formula & symmetry & functional & E$_{f}$ [eV per atom] & experiment \\
\hline
orthorhombic copper indium sulfide & Pnma, no. 62 & r2SCAN & -0.57 & CuInS2 (I-42d): formation enthalpy -221.7 kJ/mol \\
tetragonal MgZr$_{3}$Rh$_{2}$ & P4mm, no. 99 & r2SCAN & -0.51 & - \\
tetragonal Hf$_{2}$ZrAs$_{2}$ & P4/mbm, no. 127 & r2SCAN & -1.01 & - \\
trigonal HfNbSnC & P$\bar{3}$m1, no. 164 & r2SCAN & -0.66 & - \\
tetragonal SrMg$_{2}$GeSi & I4mm, no. 107 & r2SCAN & -0.45 & - \\
tetragonal Fe$_{2}$CoPt & P4/mmm, no. 123 & r2SCAN & -0.22 & - \\
Sr2Pd4InGa3 & P-4m2 & r2SCAN & -0.73 & - \\
hexagonal V$_{2}$Co$_{12}$P$_{7}$ & P$\bar{6}$, no. 174 & r2SCAN & -0.55 & - \\
PdCuSi & P4/nmm & r2SCAN & -0.27 & - \\
tetragonal BaPdGaGe$_{2}$ & I$\bar{4}$m2, no. 119 & r2SCAN & -0.56 & - \\
half-Heusler ZrPdPb & - & r2SCAN & -0.64 & - \\
monoclinic C$_{9}$H$_{7}$ClN$_{2}$S$_{2}$ & P2$_{1}$, no. 4 & r²SCAN+rVV10 & 0.04 & - \\
tetragonal BaAu$_{2}$GaSn & I$\bar{4}$m2, no. 119 & r2SCAN & -0.59 & - \\
Cs3O(NO2) & I4cm & r2SCAN & -1.04 & - \\
Cs3Ce2NpTe6 & C2/m & r²SCAN+rVV10 & -1.60 & - \\
Sr2PdGe & Amm2 & r2SCAN & -0.67 & - \\